formula & space group & system & functional & remark & calculated electronic band gap [eV] & expt. \\
\hline
Cu₃Ni₃Li₂ & #166 & (2+2) SL & PBEsol+DMFT & - & 0.00 & - \\
TaFe₂Ni₂Zn & #115 & (2+2) SL & HSE06 & - & 0.00 & - \\
Ni₃GaTe₂ & - & 2D sheet, bilayer, one layer rotated by 180°, Te directly above Ga & PBEsol+DMFT & - & 0.00 & - \\
SrCaIr₂ & #26 & - & r²SCAN & - & 0.00 & - \\
Fr₂ZnCdAs₂ & #187 & (1+1) SL & r2SCAN+SOC & - & 0.00 & - \\
CsRbMg₂Sb₂ & #99 & - & HSE06 & - & 1.50 & - \\
FeCo2Ga & Fm-3m & - & AM05 & - & 0.00 & band gap 0 eV (metallic, no gap) \\
BaCuSb & #194 & - & r²SCAN & - & 0.00 & - \\
Sr₆SnSiO₂ & #123 & (2+2) SL & HSE06 & - & 0.23 & - \\
wurtzite carborundum & - & - & GW (G0W0@r2SCAN) & - & 3.32 & band gap 3.33 eV (optical) \\
AgLaPdPtAl₂ & #13 & (2+2) SL & HSE06 & - & 0.00 & - \\
Ir₄CoPtNi₂ & #115 & (1+1) SL & HSE12s+SOC & - & 0.00 & - \\
MgCdC₃ & #13 & (2+2) SL & r²SCAN & - & 0.40 & - \\
B2 MoW & - & (1+1) SL & PBEsol+DMFT & - & 0.00 & - \\
NbVTe₄ & #164 & (1+1) SL & HSE06+D3(BJ) & - & 0.00 & - \\
tetrataenite (NiFe) & - & - & HSE06 & - & 0.00 & - \\
Fe₃Pd₂Pt₂Ni & #107 & (1+1) SL & HSE06 & - & 0.00 & - \\
MgIr2CoC & P4/mmm & - & BLYP & - & 0.00 & - \\
Zr₄Pt₄SiGe₃ & #6 & - & BEEF-vdW & - & 0.00 & - \\
Sc3InSe3S3 & R3 & 1 + 1 superlattice & HSE06 & - & 1.99 & - \\
Ba₂MgZnN & #123 & - & revTPSS & - & 0.00 & - \\
Cd₂SeS & #156 & (3+3) SL & DD-RSH-CAM & - & 1.85 & - \\
HfTiV₄Mo₂N₄ & #31 & (2+2) SL & PBEsol & - & 0.00 & - \\
YSc₂Pd₃ & #123 & - & r²SCAN & - & 0.00 & - \\
HfV₂MoN₂ & #44 & - & r2SCAN+rVV10 & - & 0.00 & - \\
WMoAs₂Br₂ & #156 & - & mTASK & - & 0.86 & - \\
Zn₂Sn₂PBi₂Sb & #1 & - & SCAN+rVV10 & - & 0.00 & - \\
Co2Al2SiGe & P4mm & 1 + 1 superlattice & SOGGA11 & - & 0.00 & - \\
RbZnAs & P63/mmc & - & optB88-vdW & doubtful: the gap is so narrow that the bands may be crossed or inverted & 0.11 & - \\
Sn₂Ge₂SSe₃ & #6 & (4+4) SL & LDA & - & 0.39 & - \\
Fe₂Pd₄CuAg & #123 & (2+2) SL & PBEsol & - & 0.00 & - \\
La₂Ni₂Au & #65 & - & r²SCAN & - & 0.00 & - \\